Calculated properties

Q: What does LDA (VWN) give for α-AlH$_{3}$ (at 15 GPa)?
A: The CBM effective mass is 0.33 m_e.

Q: What does PET-OMat-S (machine-learned potential) give for rock-salt NaCl (Fm-3m) (at 2 GPa)?
A: The average volume per atom is 21 Å3/atom.
Experiment gives NaCl (Fm-3m) at ambient pressure a volume of 21.99 Å³/atom (293 K, diffraction).